Calculated properties

At the GGA-PBEsol level, murashkoite (FeP) (+4.5% shear strain between [100] and [001]) shows a mean nearest-neighbor separation of 2.198 Å, a smallest first-neighbour distance of phosphorus of 2.166 Å and a maximum first-shell bond length around phosphorus of 2.594 Å.
At the r²SCAN level, TaMnB<sub>4</sub> in P6<sub>3</sub>mc, hexagonal (spins ferromagnetic) shows an average DOS within approximately ±0.4 eV of the Fermi level of 0.269 states/eV per atom, a DOS spin polarization near E<sub>F</sub> of 38.43 % and a largest atomic spin magnetic moment of 2.340 μB.
At the bond-order (force field) level, ZnTe (+1.5% uniaxial strain along [110]) shows a cell volume per atom of 27.5 Å^3/atom. Measurements on unstrained ZnTe (F-43m) find a volume of 28.22 Å³/atom (diffraction).
At the GGA-PBEsol level, ordered Ge<sub>0.1</sub>Si<sub>0.9</sub> in R3m, rhombohedral (+1.6% uniaxial strain along [0001]) shows a strain energy E<sub>s</sub> of 2.833 meV per atom and a uniaxial stress (+ tensile, − compressive) of 2.775 GPa.
At the r2SCAN+rVV10 level, cubic SrTiO3 in Pm-3m shows a calculated band-gap energy of 2.27 eV. Experimentally, it has a band gap of 3.2 eV (powder, photoelectrochemical photocurrent spectrum).
According to GGA-PBEsol, KCuH<sub>2</sub>O<sub>2</sub> in C2, monoclinic (at 2.5 GPa) has a m<sub>e</sub>* of 0.81 mₑ.
According to PET-OMat-S (machine-learned potential), ordered W<sub>0.5</sub>Mo<sub>0.5</sub>N in Imm2, orthorhombic (+1.2% biaxial strain in the (001) plane) has a strain energy E<sub>s</sub> of 5.864 meV per atom and a mean biaxial stress (tension positive) of 7.544 GPa.
According to GGA-PBEsol, ScAlP<sub>2</sub> in P3m1, trigonal has a wavenumber of the lowest-lying optical phonon at the Brillouin zone centre (negative if imaginary) of 66.80 1/cm.
At the GGA-PBE level, K<sub>2</sub>SnTe<sub>3</sub> in Cmce, orthorhombic (-1.5% biaxial strain in the (010) plane) shows a cell volume per atom of 37.0 Å^3/atom. Experimentally, unstrained K2SnTe3 (Cmce) has a volume of 36.01 Å³/atom (170 K, diffraction).
According to MACE-MPA-0 (machine-learned potential), a sheet of PdNb2S6 (-1% biaxial strain in its plane) has a strain energy E<sub>s</sub> of 2.646 meV per atom and an average in-plane stress σ<sub>2D</sub> (+ tensile, − compressive) of -1.266 N/m.
At the r²SCAN level, Al2SeS in P-6m2 (remark: doubtful: it includes the strain energy of another functional's geometry) shows a ΔH<sub>f</sub> of -0.92 eV atom⁻¹.
At the MS2 level, RuAl<sub>2</sub> in Fddd, orthorhombic shows a calculated band-gap energy of 0.20 eV. In experiments on it, the band gap is 0.3 eV (polycrystal, 95% dense, Arrhenius fit of resistivity above 500 K).